## Ca4AsSbO (space group I4mm), -0.8% biaxial strain in the (100) plane
LDA results
energy relative to the unstrained cell: 1.142 meV/atom
mean in-plane stress, positive in tension: -1.037 GPa

## CaZnAsCl (space group R-3m, No. 166)
rVV10 results
elastic constant C13: 20.79 GPa
elastic constant C33: 36.82 GPa
elastic constant C44: 16.29 GPa
Poisson's ratio (Hill average): 0.258

## Ga2B2P3Sb (space group R3m, No. 160)
MACE-MPA-0 (machine-learned potential) results
lowest optical phonon at the zone centre (negative if imaginary): 67.81 cm⁻¹

## AuCu4In intermetallic (space group F-43m, No. 216)
LDA results
formation energy: -0.03 eV/atom

## Mg2CdZn3Te6 (magnesium cadmium zinc telluride) (space group P3m1, No. 156), +2.4% biaxial strain parallel to (0001), zero out-of-plane strain
LDA results
energy relative to the unstrained cell: 11.28 meV/atom
mean in-plane stress, positive in tension: 2.350 GPa

## iron diboride (space group Pnma, No. 62), at a pressure of 10 GPa
mBJ results
calculated smallest direct gap: 0.832 eV

## Ta6Mn4CoPd (space group I4/mmm)
PET-OMat-S (machine-learned potential) results
lowest optical phonon at the zone centre (negative if imaginary): 64.81 cm⁻¹

## LiNbO3-type magnesium metatitanate (space group R3c, No. 161)
PET-OMAD-S+D3(BJ) (machine-learned potential) results
bulk modulus: 179 GPa
experimental value: MgTiO3 (R-3): bulk modulus = 161 GPa (single crystal, high-pressure single-crystal X-ray diffraction)

## Cd5MgS4Te2 (space group P3m1)
r²SCAN results
remark: without LO-TO splitting
highest zone-center phonon: 357 cm-1

## HfSn2S3Se3 (space group P3m1, No. 156)
rVV10 results
hole mass (harmonic mean over directions): 0.335 m_e
shear modulus (Hill average): 20.37 GPa
Young's modulus (Hill average): 51.36 GPa
elastic constant C11: 110.6 GPa
elastic constant C12: 28.95 GPa

## ZrTaFeAl3 intermetallic (space group R3m, No. 160)
PBEsol results
calculated band gap: 0.00 eV

## Ge2Sb2O (space group Cmc21, No. 36)
optB86b-vdW results
remark: doubtful: it relaxed to a cell whose proportions differ from the given one's by over 8%
density of states within about 0.2 eV of the Fermi level: 0.196 states/eV per atom

## La2FeAlO6 (lanthanum iron aluminum oxide) (space group I4/m, No. 87)
HISS results
remark: not the ground state
lowest optical phonon at the zone centre (negative if imaginary): -74.18 cm⁻¹

## CaH4S2Br2 (space group C2/m, No. 12)
vdW-DF-cx results
formation energy: -0.93 eV/atom

## Ti4AlC2As (space group P-6m2, No. 187)
HISS+SOC results
density of states within about 0.2 eV of the Fermi level: 0.402 states/eV per atom

## calcium zirconium oxide (space group R-3c, No. 167), same cell size and shape as SrZrO3
r2SCAN+D3(BJ) results
remark: without LO-TO splitting
highest zone-center phonon: 744 cm-1

## In3AlAs2SbP (space group Cm)
PET-OMAD-S (machine-learned potential) results
bulk modulus: 56 GPa

## Sr2Ru4Si2AsP (space group Amm2, No. 38)
optB88-vdW results
calculated band gap: 0.00 eV

## LuInW2O8 (lutetium indium tungsten oxide) (space group P-3m1, No. 164)
r²SCAN results
remark: doubtful
electron effective mass: 1.29 m_e

## Ga3AlN2P2 (space group Cm, No. 8), under uniaxial strain of +1.5% in the [010] direction
r²SCAN results
lattice constant a: 12.81 Å
lattice constant b: 3.556 Å
lattice constant c: 6.049 Å
density: 4.412 g/cm³
mean distance to the nearest neighbour: 2.062 Å
shortest distance from Ga to its first shell of neighbours: 1.970 Å

## Fe2Mn5CoAl4 (space group I4mm)
r2SCAN+rVV10 results
formation energy: -0.23 eV/atom

## Cu2ZnSiS2Te2 (space group Fmm2, No. 42)
PBEsol results
shear modulus (Hill average): 29.12 GPa
Young's modulus (Hill average): 76.72 GPa
Poisson's ratio (Hill average): 0.317
longitudinal speed of sound in a polycrystal: 4.569 km/s
transverse speed of sound in a polycrystal: 2.364 km/s
elastic Debye temperature: 283.3 K

## D03 triiron aluminide
SCAN results
density of states within about 0.2 eV of the Fermi level: 0.989 states/eV per atom
mean Fermi velocity: 2.870 10⁵ m/s
spin polarisation near the Fermi level: -64.76 %
largest spin moment on one atom: 2.570 μB
experimental value: ordered moment = 2.18 μB (DO3, for Fe, 300 K, Fe_II site, spin moment, corrected to perfect atomic order)

## InGa2Al3As6 (space group P3m1)
PBEsol results
formation energy: -0.33 eV/atom